Simulation summary

PdTeSe (P3m1, trigonal), (112̄0) slab, 7.8 Å film by PBEsol -> vacuum work function 4.77 eV
IrCo, (001)-oriented slab, about 9 Å thick ({311} on the underlying cubic axes), with Ru for the outermost Ir by PBEsol -> vacuum work function 4.72 eV
antifluorite Mg₂Ge, (311) slab, 9.6 Å film by LAK -> vacuum work function 3.99 eV
Mo3Sn, (0001) film, about 9 Å thick, with Ga for the outermost Sn by PBEsol -> vacuum work function 4.94 eV
WNbSi₄ (I4₁/amd, tetragonal), (001) slab, 16.0 Å film by r2SCAN -> vacuum work function 4.34 eV
FeB-type TiSi (Pnma, orthorhombic), (001) slab, 10.0 Å film by PBE -> vacuum work function 4.08 eV
WMo2 (I4/mmm), (110) surface, 8.9 Å film by PBEsol -> vacuum work function 4.78 eV
face-centered cubic Pd, (110) slab, 21.9 Å film by r2SCAN -> vacuum work function 4.80 eV [experimental value: work function = 5.2 eV ((110) face)]
WMoS2Se2, Cl substituting for Se in a sheet, under +2.25% of biaxial strain in its plane, 25% Cl by r2SCAN (remark: doubtful) -> vacuum work function 4.18 eV
MoC (P6₃/mmc, hexagonal), (101̄0) slab, 10.0 Å film by PW91 -> vacuum work function 4.49 eV [experimental value: MoC (phase not stated): work function = 3.8 eV]
V2SeS (Pmmn), (100) surface, 6.4 Å film by PBEsol -> vacuum work function 4.39 eV
Fe₃Ni (Cmmm, orthorhombic), (010) slab, 5.8 Å film by optB86b-vdW -> vacuum work function 5.01 eV